{"compound": "half-Heusler CuMgSn", "expt.": "a = 6.26 Å (CaF2 type)", "method": "GGA-PBEsol", "lattice parameter along the a axis [Å]": 6.156, "crystal density [g/cm^3]": 5.881, "mean NN distance [Å]": 2.666}
{"compound": "CHfNTa", "space_group": "No. 156", "method": "r²SCAN", "formation energy from the elements [eV/atom]": -1.21}
{"compound": "hexagonal B2Ta", "system": "uniaxially strained by -3.6% along [11-20], zero transverse strain", "method": "r²SCAN", "electron-phonon coupling constant λ": 0.946, "average distance an electron travels between collisions at 300 K [nm]": 6.429}
{"compound": "MoW7", "space_group": "No. 200", "method": "r²SCAN", "electron-phonon coupling constant λ": 0.244, "average distance an electron travels between collisions at 300 K [nm]": 12.69}
{"compound": "BaP2Pb2", "space_group": "No. 164", "method": "LDA", "G_Hill [GPa]": 8.31, "polycrystalline Young's modulus (Hill) [GPa]": 23.43, "c11 [GPa]": 64.66, "c12 [GPa]": 61.27, "c13 [GPa]": 25.44, "c33 [GPa]": 52.64}
{"compound": "Br2CsRb", "space_group": "No. 123", "method": "GGA-PBE", "G_Hill [GPa]": 5.64, "polycrystalline Young's modulus (Hill) [GPa]": 14.47, "highest phonon frequency at q = 0 for the cell used in the calculation [cm⁻¹]": 82.46, "mixing energy relative to RbBr and CsBr in the Fm-3m structure [meV per atom]": 9.438, "isotropic Poisson ratio (VRH)": 0.282, "longitudinal sound speed in the polycrystalline material [km s⁻¹]": 2.363}
{"compound": "O3PbTi", "space_group": "No. 99", "expt.": "volume 12.63 Å³/atom (diffraction)", "method": "PET-OMAD-S (machine-learned potential)", "V/N [Å³ per atom]": 12.6}
{"compound": "C4NbZr3", "space_group": "No. 221", "method": "PET-OMAD-S (machine-learned potential)", "V/N [Å³ per atom]": 12.2}
{"compound": "CuTa2W", "space_group": "No. 123", "method": "GGA-PBE", "density of states within about 0.2 eV of the Fermi energy [states/eV per atom]": 0.887, "average electron speed at the Fermi level [10⁵ m/s]": 3.063}
{"compound": "CuPt-ordered AlInP2", "expt.": "Al0.5In0.5P (alloy, F-43m): smallest direct gap 2.69 eV (film, 5 K)", "method": "GW (G0W0 from PBE)", "theoretical direct band gap [eV]": 2.388}
{"compound": "hexagonal Na3P", "space_group": "No. 194", "system": "+2% biaxial (0001) strain at constant perpendicular cell length", "method": "r²SCAN", "remark": "without LO-TO splitting", "highest Γ-point phonon frequency [cm⁻¹]": 229}
{"compound": "Zr2Mo2CN", "space_group": "I-4m2", "method": "r²SCAN", "c33 [GPa]": 186.9, "c44 [GPa]": 72.29, "intraband plasma frequency ωp (isotropic average) [eV]": 3.031, "ħω_p,c [eV]": 2.140, "bulk resistivity × MFP, directional mean [10⁻¹⁶ Ω m²]": 14.95, "ρλ perpendicular to the c-axis [10⁻¹⁶ Ω m²]": 11.78}